BaNiF6 (R-3m) | r2SCAN | net magnetic moment 0.00 μB/atom
MnFeSi4 (P4/mmm) | r2SCAN (remark: the magnetic order is undecided) | net magnetic moment 0.15 μB/atom
BiTa$_{3}$S$_{6}$ (P6$_{3}$22, #182) | r2SCAN | formation energy -1.08 eV/atom
MgSi$_{7}$C$_{7}$ (P3m1, #156) | HSE06 with spin-orbit coupling where it matters, at 300 K | density-of-states mass of the holes in HSE06 2.84 mₑ
thiogallate-type cadmium thioaluminate | r2SCAN+rVV10 | density-of-states mass of the electrons 0.30 mₑ | density-of-states mass of the holes 9.26 mₑ | electrons' least distance to the next band, among the states near their edge 0.43 eV | electron mass in the lightest direction 0.27 mₑ | electron mass in the heaviest direction 0.43 mₑ | distance from the electrons' edge to the other spin's 0.00 eV
ThMgAsN (P3m1, #156) | r2SCAN | bulk modulus 100 GPa
α-GeTe (R3m) | r2SCAN+rVV10 | lattice thermal conductivity in its best direction at 300 K by the Boltzmann equation in r2SCAN 4.61 W/(m K)
Li$_{2}$In$_{3}$AlGe$_{2}$Sb$_{2}$ (C2, #5) | r2SCAN with the gap of HSE06, with independent particles | film's extinction coefficient k at 365 nm 2.83 | film's refractive index n at 365 nm 4.21
Ca$_{2}$Nb$_{2}$O$_{7}$ (calcium pyroniobate) (Pna2$_{1}$, #33) | r2SCAN | largest longitudinal piezoelectric stress coefficient 4.39 C/m² | largest longitudinal piezoelectric strain coefficient 34.1 pC/N | largest longitudinal piezoelectric voltage coefficient 28.3 mV m/N | largest piezoelectric shear coefficient 83.0 pC/N | hydrostatic piezoelectric coefficient 4.9 pC/N | largest coupling of a longitudinal thickness vibration 8.7 %
Na2BaS4 (I4/mcm) | an independent-particle absorption spectrum (r2SCAN+rVV10, shifted to HSE06's gap) | theoretical height of the onset of absorption above the band gap 0.53 eV | birefringence at 589 nm 0.219 | refractive index at 589 nm 2.13
Er2Hg3Ga (P3m1) | phonons alone in r2SCAN, at 300 K | mean free path of electrons at 300 K in r2SCAN 4.6 nm
Sc2Al5Si (P4/mmm), (112) surface | PBEsol | surface energy 1.15 J/m2
Zr$_{3}$RuRhPtIn$_{3}$ (P$\bar{6}$, #174) | LDA | density 10.39 g/cm³ | energy above competing phases 7 meV/atom | states at Fermi level 0.64 per eV per atom
δ′-dititanium nitride (I4$_{1}$/amd, #141) | r2SCAN | volume 12.6 Å³/atom; vs measured: volume = 12.58 Å³/atom (diffraction)
Re$_{8}$OsPt (P$\bar{3}$m1, #164) | r2SCAN | bulk modulus 376 GPa
Tl3Ge3S2 (P-3m1) | r2SCAN+rVV10 | volume 27.1 Å³/atom
WMoS4 (Pmma), temperature: 300 | Boltzmann equation in r2SCAN+D4 | mean lattice thermal conductivity at 300 K by the Boltzmann equation in r2SCAN 58.99 W/(m K) | lattice thermal conductivity in r2SCAN with dispersion forces at 300 K in the worst direction 3.00 W/(m K) | ratio of the best direction's lattice thermal conductivity to the worst's at 300 K by the Boltzmann equation in r2SCAN 33.67 | mean width of the phonons, as a share of their frequency, in r2SCAN with dispersion forces at 300 K 0.2 % | share of the lattice thermal conductivity that is tunnelling between modes at 300 K by the Boltzmann equation in r2SCAN 0.07 %
Sc$_{2}$Si$_{2}$O$_{7}$ (scandium disilicate) (P2$_{1}$/c, #14) | r2SCAN+rVV10 | volume 11.2 Å³/atom; vs measured: Sc2Si2O7 (C2/m): volume = 11.47 Å³/atom (diffraction)
Zn$_{2}$TeSe (R3m, #160), (11$\bar{2}$0) slab | r2SCAN+rVV10 | ionization energy 5.53 eV
PoS2 (R-3m) | r2SCAN+D4 | theoretical band gap 0.89 eV
Mo3Sb5Te2 (I4/mmm), temperature: 600, bands: hse06, carriers: holes, doping: 19 | phonons at Γ and the response to a field (r2SCAN+rVV10) | static permittivity, as AMSET was given it 33.0 | polar phonon's effective energy 29 meV
Ba$_{7}$LaSi$_{16}$ (P$\bar{3}$m1, #164) | r2SCAN+rVV10 | bulk modulus 60 GPa
MgGeP$_{2}$ (magnesium germanium phosphide) (P$\bar{4}$m2, #115), temperature: 300 | r2SCAN | lattice thermal conductivity along c at 300 K by the Boltzmann equation in r2SCAN 22.56 W/(m K)
NdCrOSe$_{2}$ (C2/m, #12) | r2SCAN | formation energy -2.09 eV/atom